Computed values

| compound | symmetry | theory | remark | total magnetic moment per atom [μ_B/atom] | measured |
|---|---|---|---|---|---|
| orthorhombic NiSO4 | Cmcm | r2SCAN+U | - | 0.0 | - |
| trigonal CrFeAl | P3m1 | DFT-r2SCAN | - | 0.2 | - |
| orthorhombic Mn2InTiTe5 | Cmcm | r2SCAN+rVV10 | - | 1.1 | - |
| orthorhombic AgMo(PO4)F2 | P212121 | r2SCAN+rVV10 | - | 0.2 | - |
| orthorhombic Cu2In2O5 | Pna21 | DFT-r2SCAN | - | 0.0 | - |
| orthorhombic Sn3N4 | Cmmm | r2SCAN+rVV10 | - | 0.0 | - |
| V2O3 | Pbca | r2SCAN+U | - | 0.0 | - |
| hexagonal MnPtSi | P-62m | DFT-r2SCAN | - | 0.0 | MnPtSi (orthorhombic TiNiSi-type, Pnma): saturation moment per atom = 1 μB (in a saturating field, 2 K, pulsed-field magnetisation up to 600 kOe) |
| orthorhombic AgVF7 | Imma | DFT-r2SCAN | - | 0.0 | - |
| tetragonal SrFe4C3 | P4/mmm | DFT-PBEsol | the magnetic order is undecided | 0.0 | - |
| tetragonal YCF7 | I4/mcm | r2SCAN+rVV10 | - | 0.0 | - |
| tetragonal MnOs2O6 | P42/mnm | r2SCAN+U | - | 0.0 | - |
| orthorhombic Ca3TiN3 | Cmcm | DFT-r2SCAN | - | 0.0 | - |
| rhombohedral CsRb2Au3Bi2 | R-3m | DFT-r2SCAN | - | 0.0 | - |
| triclinic Y2RuO5(O2) | P-1 | r2SCAN+rVV10 | - | 0.0 | - |
| hexagonal CuFe3O5 | P-62m | r2SCAN+U | - | 0.0 | - |
| orthorhombic BaCoPtO4 | Pmc21 | r2SCAN+U | - | 0.0 | - |
| triclinic Co2MnSiO6 | P-1 | r2SCAN+U | the magnetic order is undecided | 0.3 | - |
| orthorhombic BaNiH4 | Cmcm | DFT-r2SCAN | - | 0.0 | - |
| orthorhombic KV4O10 | Pma2 | r2SCAN+U | - | 0.0 | - |
| Cs4NaPbNS3 | Cmcm | DFT-r2SCAN | the magnetic order is undecided | 0.0 | - |
| trigonal CsKCoH3 | P-3 | DFT-r2SCAN | the magnetic order is undecided | 0.0 | - |
| CsCuTe3 | C2/c | r2SCAN+rVV10 | - | 0.0 | - |
| monoclinic Lu3NiFe2O9 | Cc | r2SCAN+U | the magnetic order is undecided | 0.1 | - |